DFT results

Within PBEsol, AlIn₄N₄Sb (space group R3m) (biaxially strained by +1% in the (0001) plane) is found to have a density of states N(E) averaged over approximately EF ± 0.2 eV of 0.144 states/eV per atom, a strain energy of 2.029 meV atom⁻¹ and a mean biaxial stress (tension positive) of 2.105 GPa.

Ga₂Co₂Ca (space group I4/mmm) (constrained to the CaCo₂Si₂ lattice) was studied in HSE06, where its density of states N(E) averaged over approximately EF ± 0.2 eV equals 0.444 states/eV per atom.

Within r²SCAN+SOC, CdSnBi2 (space group Fm-3m) (at 3 GPa) is found to have a density of states N(E) averaged over approximately EF ± 0.2 eV of 0.603 states/eV per atom and a Fermi velocity averaged over the Fermi surface of 7.382 10⁵ m/s.

MnCu₂Pt₂ (space group R3̄m) was studied in r2SCAN (remark: not the ground state), where its density of states N(E) averaged over approximately EF ± 0.2 eV equals 0.562 states/eV per atom, its spin polarisation near the Fermi level equals -25.62 %, its G_VRH equals 69.45 GPa, its Hill-averaged Young's modulus equals 185.0 GPa, its elastic stiffness coefficient c11 equals 308.6 GPa and its elastic stiffness coefficient c12 equals 134.6 GPa.

Within r2SCAN, Al₃Ag₂ (space group I4/mmm) (constrained to the Ru₂Al₃ lattice) is found to have a density of states N(E) averaged over approximately EF ± 0.2 eV of 0.378 states/eV per atom.

Pt₄Ti₃ (space group I4/mmm) was studied in LDA, where its density of states N(E) averaged over approximately EF ± 0.2 eV equals 0.763 states/eV per atom.

Within HSE06, MnPd2PtNi4 (space group P4/mmm) is found to have a density of states N(E) averaged over approximately EF ± 0.2 eV of 0.281 states/eV per atom, a spin polarisation near the Fermi level of -8.66 % and a largest on-site spin moment of 4.142 Bohr magnetons.

Within PBEsol, PtMo₃B₄ (space group Pmmm) is found to have a density of states N(E) averaged over approximately EF ± 0.2 eV of 0.484 states/eV per atom.

Al₄RhCoIr (space group Amm2) (biaxially strained by +1% in the (001) plane) was studied in r2SCAN, where its density of states N(E) averaged over approximately EF ± 0.2 eV equals 0.396 states/eV per atom, its strain energy equals 3.186 meV atom⁻¹ and its mean biaxial stress (tension positive) equals 3.481 GPa.

A sheet of ordered SnSe₀.₇₅Te₁.₂₅ was studied in r²SCAN+rVV10, where its density of states N(E) averaged over approximately EF ± 0.2 eV equals 0.209 states/eV per atom.

Al₄GaY₂Si (space group Amm2) (biaxially strained by +1.5% in the (001) plane) was studied in r²SCAN+SOC, where its density of states N(E) averaged over approximately EF ± 0.2 eV equals 0.227 states/eV per atom.

Within r2SCAN, GaAs (space group P6₃/mmc) is found to have a density of states N(E) averaged over approximately EF ± 0.2 eV of 0.386 states/eV per atom and a Fermi velocity averaged over the Fermi surface of 8.346 10⁵ m/s.

Within LDA, AlB2-type CrB₂ is found to have a density of states N(E) averaged over approximately EF ± 0.2 eV of 0.827 states/eV per atom, a Fermi velocity averaged over the Fermi surface of 2.963 10⁵ m/s, a largest on-site spin moment of 0.000 Bohr magnetons and a spin polarisation near the Fermi level of 58.04 %. In experiments on it, the ordered moment is 0.5 μB (hexagonal C32 (AlB2-type), single crystal, for Cr, neutron scattering).

Within r2SCAN, Ti3Ag3Ni2 (space group R-3m) is found to have a density of states N(E) averaged over approximately EF ± 0.2 eV of 1.037 states/eV per atom.

Within GAM, RuTa₅ (space group Cmmm) is found to have a density of states N(E) averaged over approximately EF ± 0.2 eV of 0.841 states/eV per atom.

Within WC, VHf₂Si₂ (space group P4/mbm) is found to have a density of states N(E) averaged over approximately EF ± 0.2 eV of 0.510 states/eV per atom.